1. Sr6AlFeO2 (Fm-3m): MACE-MPA-0 (machine-learned potential) (remark: without LO-TO splitting) top zone-centre optical mode 254 1/cm
2. AgZr3 (I4/mmm): PET-MAD-S 1.6 (machine-learned potential) (remark: without LO-TO splitting) top zone-centre optical mode 198 1/cm
3. CuHf2Sb3 (P-4m2): DFT-HSE06 (remark: without LO-TO splitting) top zone-centre optical mode 176 1/cm
4. CdZn4STe4 (I-4): DFT-PBEsol (remark: without LO-TO splitting) top zone-centre optical mode 283 1/cm
5. MgZr2Ga (P4/mmm): PET-MAD-S 1.6 (machine-learned potential) (remark: without LO-TO splitting) top zone-centre optical mode 309 1/cm
6. CrAl (Pm-3m): MACE-MPA-0 (machine-learned potential) (remark: not the ground state; without LO-TO splitting) top zone-centre optical mode 279 1/cm
7. Li2Mg2SbAs (P4mm): DFT-PBEsol (remark: without LO-TO splitting) top zone-centre optical mode 348 1/cm
8. AgZn2AlO4 (I-42m): DFT-PBEsol (remark: without LO-TO splitting) top zone-centre optical mode 715 1/cm
9. BaNi2P2 (I4/mmm), +3.6% biaxial strain in the (001) plane, other dimensions held: DFT-PBEsol (remark: without LO-TO splitting) top zone-centre optical mode 318 1/cm
10. LaSc5N6 (P-3m1): PET-MAD-S 1.6 (machine-learned potential) (remark: without LO-TO splitting) top zone-centre optical mode 627 1/cm
11. Ta2Co (I4/mcm), -1% biaxial strain in the (001) plane: DFT-PBEsol (remark: without LO-TO splitting) top zone-centre optical mode 330 1/cm
12. Pt2Ge3S2Se3 (R3m), at 0.5 GPa: DFT-PBEsol (remark: without LO-TO splitting) top zone-centre optical mode 236 1/cm
13. WV2 (Fd-3m): DFT-r2SCAN (remark: without LO-TO splitting) top zone-centre optical mode 466 1/cm
14. barium telluride (P63/mmc): DFT-r2SCAN (remark: without LO-TO splitting) top zone-centre optical mode 117 1/cm
15. magnesium aluminum oxide spinel (Fd-3m), -2% biaxial strain in the (110) plane: DFT-r2SCAN (remark: without LO-TO splitting) top zone-centre optical mode 801 1/cm; vs expt.: unstrained MgAl2O4 (cubic spinel, Fd-3m): highest zone-centre phonon 782 cm⁻¹ (single crystal, Raman spectroscopy)
16. BaCaMg (P4/nmm): DFT-PBEsol (remark: without LO-TO splitting) top zone-centre optical mode 187 1/cm